{"formula": "Li2TiCl5", "sg": "P2/m", "xc": "r2SCAN meta-GGA", "largest site-resolved magnetic moment [μ_B]": 0.73, "magnetic polarization J [T]": 0.00, "E(lowest non-FM order) − E(FM) [meV per magnetic atom]": -11}
{"formula": "K2NiFeO4", "sg": "I-4", "xc": "r2SCAN+U", "largest site-resolved magnetic moment [μ_B]": 3.64, "magnetic polarization J [T]": 0.19, "E(lowest non-FM order) − E(FM) [meV per magnetic atom]": -294}
{"formula": "CdVO3", "sg": "Pnma", "xc": "r2SCAN meta-GGA", "largest site-resolved magnetic moment [μ_B]": 0.71, "magnetic polarization J [T]": 0.17, "E(lowest non-FM order) − E(FM) [meV per magnetic atom]": 1, "lab value": "net moment 0.2 μB/atom (roughly, at 2 K, by SQUID magnetometry, on a polycrystal)"}
{"formula": "VO (vanadium(II) oxide)", "sg": "P63/mmc", "xc": "r2SCAN meta-GGA", "largest site-resolved magnetic moment [μ_B]": 1.72, "magnetic polarization J [T]": 0.00, "E(lowest non-FM order) − E(FM) [meV per magnetic atom]": -283}
{"formula": "Mn5Ni2Zn2Al", "sg": "C2/m", "xc": "r2SCAN meta-GGA", "largest site-resolved magnetic moment [μ_B]": 3.74, "magnetic polarization J [T]": 1.76, "modulus of the electron spin polarization P(EF) [%]": 10, "E(lowest non-FM order) − E(FM) [meV per magnetic atom]": 51}
{"formula": "NbCo2Rh5", "sg": "P4/mmm", "xc": "r2SCAN meta-GGA", "largest site-resolved magnetic moment [μ_B]": 2.33, "magnetic polarization J [T]": 0.00, "modulus of the electron spin polarization P(EF) [%]": 0.0, "E(lowest non-FM order) − E(FM) [meV per magnetic atom]": -32}
{"formula": "BaCrPF", "sg": "P4/nmm", "xc": "r2SCAN meta-GGA", "largest site-resolved magnetic moment [μ_B]": 2.98, "magnetic polarization J [T]": 0.00, "modulus of the electron spin polarization P(EF) [%]": 0.0, "E(lowest non-FM order) − E(FM) [meV per magnetic atom]": -144}
{"formula": "BaFeO3", "sg": "R3m", "xc": "r2SCAN+U", "largest site-resolved magnetic moment [μ_B]": 3.77, "magnetic polarization J [T]": 0.00, "E(lowest non-FM order) − E(FM) [meV per magnetic atom]": -63.2, "lab value": "BaFeO3 (cubic perovskite, Pm-3m): saturation moment per atom 0.7 μB (powder, in a saturating field, magnetisation)"}